formula & space group & case & functional & remark & theoretical energy gap [eV] & measured \\
\hline
hexagonal SrPdO3 & P6_3/mmc, #194 & at the lattice parameters of BaPdO3 & HSE06 & - & 3.23 & - \\
rhombohedral C3I3N3 & R-3c, #167 & under 1.5 GPa pressure & r²SCAN+rVV10 & - & 2.59 & - \\
Zn3SnPb2As3Sb3 & Cm & - & SG4 & - & 0.00 & - \\
rhombohedral Sc4CoAu2Ga & R-3m, #166 & - & SG4 & - & 0.00 & - \\
cubic Li6PO5I & F-43m, #216 & - & DD-PBE0 & - & 8.21 & - \\
GeSi7C2 & Cm & on the lattice of SnSi7C2 & r²SCAN-L & doubtful: the gap is so narrow that the bands may be crossed or inverted & 0.12 & - \\
Gd2Co2B3C & P1 & - & HSE06 & - & 0.00 & - \\
rhombohedral TaTiCo3Cu & R3m, #160 & - & LDA & - & 0.00 & - \\
monoclinic HfTiSe2Te2 & Cm, #8 & - & HSE06+D3(BJ) & - & 0.00 & - \\
cubic Zn3CuS4 & P-43m, #215 & - & LDA & - & 0.00 & - \\
4Hc-TaSe2 & - & +4.5% shear, axes [11-20] and [0001] & rev-vdW-DF2 & - & 0.00 & unstrained TaSe2 (phase not stated): band gap = 0 eV (a metal, no gap) \\
Y2PtZnO6 & R-3 & - & HSE06 & - & 3.71 & - \\
C16H12S2 & P21 & - & rVV10 & - & 2.59 & - \\
orthorhombic C2Cl4N3P & Cmcm, #63 & +1.5% equibiaxial strain in (010), other strain components zero & HISS & - & 5.50 & - \\
orthorhombic ZrCuAl & Imma, #74 & - & HSE06 & - & 0.00 & - \\
LiICl2 & P63/mmc & - & r²SCAN & - & 1.04 & - \\
A15 Nb3Al & Pm-3n, #223 & - & MS1 & - & 0.00 & band gap = 0 eV (a metal, no gap) \\
trigonal CsCaSbCl6 & P312, #149 & under biaxial strain of +1% in the (0001) plane & HSE06 & - & 4.44 & - \\
tetragonal Sr3TiFe2O9 & P4/mmm, #123 & uniaxial strain ε = +0.8% along [110] & GGA-PBEsol & - & 0.00 & - \\
monoclinic Pb4Zn2Se3Te3 & C2/m, #12 & - & optB88-vdW & - & 0.43 & - \\
Y3N2 & R-3m & - & HSE06 & - & 0.00 & - \\
orthorhombic Ag2InSbSe4 & Ama2, #40 & - & HSE06 & - & 1.74 & - \\
trigonal NaLi2AcBi2 & P-3m1, #164 & - & r²SCAN & - & 0.66 & - \\
fcc Ar & Fm-3m & - & HSEsol & - & 10.15 & band gap = 14.16 eV (limit of the j=3/2 exciton series) \\
orthorhombic Cs3KRb2Se6 & Imm2, #44 & at the lattice parameters of Cs3KRb2S6 & HSE06 & - & 2.30 & - \\
triclinic C34H26 & P-1, #2 & under 1 GPa pressure & DD-RSH-CAM & - & 2.97 & - \\
monoclinic Ag2SrCaMg2Si2N6 & C2, #5 & - & HSE06 & - & 2.44 & - \\
InSb4Te7 & P-3m1 & - & HSE06 & - & 0.00 & - \\
tetragonal LaNbS4 & I4_1/a, #88 & - & GGA-PBEsol & - & 1.21 & - \\
trigonal Ge3Cl2Br4 & P-3m1, #164 & under biaxial strain of +2.4% in the (0001) plane & B3PW91 & - & 3.40 & - \\
monoclinic MoSe2 & C2/m, #12 & +2.25% equibiaxial strain in (100), other strain components zero & HSE06 & - & 0.00 & MoSe2 (P63/mmc): band gap = 1.1 eV (n-type) \\
tetragonal HfCo4Ge3 & I4/mmm, #139 & - & GGA-PBEsol & - & 0.00 & - \\